DFT results

r²SCAN run on MoNbC₂ (No. 25), biaxially strained by +1% in the (001) plane finished: N(E) within ~0.2 eV of EF = 0.616 states/eV per atom, mean Fermi velocity ⟨vF⟩ = 3.730 10⁵ m/s, elastic strain energy = 4.695 meV atom⁻¹, mean in-plane stress (negative in compression) = 6.574 GPa
PBEsol run on Ir3Co5 (Fmm2), -1.2% biaxial strain in the (100) plane finished: longest Ir bond length in the first coordination shell = 2.622 angstrom, out-of-plane strain ε⊥ for the (100) orientation = 0.864 %
LDA run on ordered NaMg₀.₅Zn₀.₅ (No. 194), at the lattice parameters of Na₂MgCd (remark: without LO-TO splitting) finished: ω_max(Γ) = 184 cm-1
r²SCAN run on IrScKO₄ (No. 107) finished: calculated energy band gap = 0.00 eV
PBE run on InGa3O6 (Cm), -3% uniaxial strain along [100] finished: calculated minimum vertical band gap = 1.753 eV; vs experiment: In0.5Ga1.5O3 (alloy, monoclinic beta-Ga2O3 type (dominant), C2/m): band gap 4.55 eV (film)
PET-OMat-S (machine-learned potential) run on SnMgSSe (Pmm2) finished: atomic volume = 24.6 Å3/atom
PW91 run on alpha-lithium iodate, biaxially strained by -2% in the (0001) plane finished: elastic strain energy = 4.068 meV atom⁻¹, mean in-plane stress (negative in compression) = -2.625 GPa
SevenNet-0 (machine-learned potential) run on TiZrBa₂O₆ (No. 123) finished: lowest zone-center optical phonon frequency (negative if imaginary) = -306.5 cm-1
HSE06@PBE run on Tl3AsSe3 (R3m), +1% biaxial strain in the (10-10) plane finished: calculated energy band gap = 1.46 eV; vs experiment: unstrained Tl3AsSe3 (R3m): band gap 1.3 eV
PET-OMat-S (machine-learned potential) run on TiMo3Fe8 (P3m1) finished: atomic volume = 12.3 Å3/atom
WC run on AlFeMnAs (No. 4), uniaxial [100] strain of -1% finished: N(E) within ~0.2 eV of EF = 0.578 states/eV per atom, electron spin polarization in an energy window around EF = -58.65 %, highest spin moment of any atom = 2.044 μ_B
PET-OMAD-S (machine-learned potential) run on ordered Hf₀.₆₂₅Zr₀.₃₇₅N (No. 8) finished: E_form = -1.96 eV per atom
PBEsol run on B2 IrAl (Pm-3m), at 3 GPa finished: N(E) within ~0.2 eV of EF = 0.257 states/eV per atom, mean Fermi velocity ⟨vF⟩ = 4.725 10⁵ m/s
PBE run on Cr₃Nb₁₀Si (No. 194) finished: atomic volume = 17.2 Å3/atom
PBEsol run on Mn₂NCl (No. 6) finished: E_form = -0.40 eV per atom
PBEsol run on scandium tantalate (No. 65), at the lattice parameters of AlTaO₄ finished: ε(0) = 37.1